At the PBEsol level, In$_2$Ge (C2/m, monoclinic) shows a formation energy of 0.09 eV per atom.
According to PBEsol, ScAl$_3$N$_4$ (P3m1, trigonal) (+1% biaxial strain parallel to (0001)) has a lowest optical phonon at the zone centre (negative if imaginary) of 126.6 cm⁻¹, a mean lattice thermal conductivity at 300 K of 83.57 W/(m K), a lattice thermal conductivity across the c axis at 300 K of 104.4 W/(m K), a lattice thermal conductivity along the c axis at 300 K of 41.88 W/(m K) and a mean lattice thermal conductivity at 300 K with a single isotope of each element of 83.63 W/(m K).
According to HSE06+D3(BJ), ScAs$_3$S$_6$ (R3m, rhombohedral) (lattice fixed to that of ScAs$_3$Se$_6$) has a lowest optical phonon at the zone centre (negative if imaginary) of -128.1 cm⁻¹.
At the LDA level, Bi$_4$Se$_4$Br$_3$Cl (Cm, monoclinic) shows a mean electron effective mass of 0.39 electron masses.
According to HSE06@PBE, CaPbMo2O8 (I-4) has a calculated band gap of 3.94 eV.
At the PBEsol+DMFT level, BaRh2GeAs (Fmm2) shows a largest lasting moment of a d shell in the paramagnet of 0.033 μB, a largest instantaneous moment of a d shell of 1.190 μB and a mass enhancement of the quasiparticles of 1.053.
According to HSE06, Ag$_3$VTe$_4$ (P$\bar{4}$3m, cubic) (remark: without LO-TO splitting) has a highest zone-center phonon frequency of 269 cm⁻¹.
At the HSE06 level, SnSi$_2$Ge$_3$ (Cm, monoclinic) (+1% biaxial strain parallel to (001)) shows a calculated band gap of 0.69 eV.
At the r2SCAN level, Y$_4$Al$_3$GaO$_{12}$ (P$\bar{1}$, triclinic) (remark: doubtful) shows a mean electron effective mass of 1.64 electron masses.
According to r2SCAN, In$_3$Al$_2$P$_2$As$_3$ (R3m, rhombohedral) (remark: without LO-TO splitting) has a highest zone-center phonon frequency of 435 cm⁻¹.
At the HSE03 level, KCdP (P-6m2) shows a calculated band gap of 0.72 eV.
At the r2SCAN level, Ir$_2$ZnGa (Fm$\bar{3}$m, cubic) shows a density of states within about 0.2 eV of the Fermi level of 0.223 states/eV per atom, a mean Fermi velocity of 10.54 10⁵ m/s, a Drude plasma energy (mean over directions) of 6.971 eV and a resistivity times mean free path, ρλ (mean over directions) of 11.00 10⁻¹⁶ Ω m².
At the r2SCAN+SOC level, Mg$_3$Zn$_2$Sn (P4/mmm, tetragonal) shows a volume of 19.5 Å³ per atom.
According to PBEsol, AuCd-type NbPt (uniaxial strain ∥ [001]: +1.6%, transverse dimensions constant) (remark: without LO-TO splitting) has a highest zone-center phonon frequency of 206 cm⁻¹.
According to optB88-vdW, SrCu$_2$O$_3$ (Pmmn, orthorhombic) (under uniaxial strain of -1% in the [001] direction) has a calculated band gap of 0.00 eV.
At the PBEsol level, Fe$_3$Al$_2$Sn (P$\bar{3}$m1, trigonal) (remark: without LO-TO splitting) shows a highest zone-center phonon frequency of 334 cm⁻¹.
At the rev-vdW-DF2 level, antimony monohydride (SbH) (Aem2, orthorhombic) (remark: doubtful) shows a mean distance to the nearest neighbour of 1.740 Å, a lattice constant a of 4.689 Å, a lattice constant c of 8.100 Å and a mean distance from the Sb site to its first shell of neighbours of 1.740 Å.
According to r2SCAN, MoPt2 (Immm) (-1.5% uniaxial strain along [100], other dimensions held) (remark: without LO-TO splitting) has a highest zone-center phonon frequency of 187 cm⁻¹.
According to HSE06, Al$_2$AsSb (Pmn2$_1$, orthorhombic) has a calculated smallest direct gap of 1.391 eV.
At the HSE06 level, InAl$_3$N$_2$As$_2$ (P3m1, trigonal) shows a volume of 17.5 Å³ per atom.
At the rVV10 level, Ti3S3Se2Te (Cm) shows a bulk modulus of 36 GPa.
At the PBEsol+SOC level, NiSnF$_6$ (R$\bar{3}$, rhombohedral) (under an applied pressure of 5 GPa) shows a net magnetic moment of 0.25 μB per atom.
Experimentally, unstrained Si (Fd-3m) has a volume of 20.02 Å³/atom (diffraction). At the r2SCAN level, open-framework silicon (Si24) (Cmcm, orthorhombic) (-1% biaxial strain parallel to (010)) shows a volume of 21.4 Å³ per atom.
At the GFN1-xTB (tight binding) level, Al$_5$P$_2$As$_3$ (I$\bar{4}$m2, tetragonal) (-1% biaxial strain parallel to (110)) shows an energy relative to the unstrained cell of 1.216 meV/atom and a mean in-plane stress, positive in tension of -0.918 GPa.
According to r2SCAN, Zr$_2$CSn (R$\bar{3}$m, rhombohedral) (lattice fixed to that of Ti$_2$CSn) has a mean distance to the nearest neighbour of 2.378 Å and a mean distance from the Zr site to its 3 nearest neighbours of 2.209 Å.
According to PBEsol, Ca$_4$AsSbO (I4mm, tetragonal) (remark: doubtful) has a mean electronic relative permittivity of 8.566, a mean lattice thermal conductivity at 300 K of 3.308 W/(m K), a lattice thermal conductivity across the c axis at 300 K of 3.757 W/(m K), a lattice thermal conductivity along the c axis at 300 K of 2.409 W/(m K), a mean lattice thermal conductivity at 300 K with a single isotope of each element of 3.334 W/(m K) and a long-wavelength refractive index (mean over directions) of 2.927.
According to optB86b-vdW, BaAg$_2$Si$_2$ (I4/mmm, tetragonal) has a calculated band gap of 0.00 eV.
At the rVV10 level, ZrTiTe$_4$ (P2/m, monoclinic) ([010], [100] shear strain component = +5.4%) (remark: without LO-TO splitting) shows a highest zone-center phonon frequency of 231 cm⁻¹.
At the DD-RSH-CAM+SOC level, Sr5Sb2OTe (P4/mmm) shows a calculated band gap of 1.52 eV.
Experiment gives MnGe (P213) a saturation moment per atom of 1 μB (cubic B20 (FeSi type), ceramic, high-field magnetisation). According to HISS, B20 manganese monogermanide has a net magnetic moment of 1.96 μB per atom.
According to r2SCAN, Be$_2$ZnHgS$_4$ (P$\bar{4}$2m, tetragonal) (-1% biaxial strain parallel to (001)) has a strain normal to the (001) plane of 1.030 %.
According to r2SCAN+rVV10, B$_4$PN$_3$ (Imm2, orthorhombic) (remark: doubtful: the cell and its end members may not have kept one structure) has an energy of mixing from BN and BP in the Fmm2 structure of 314.3 meV/atom.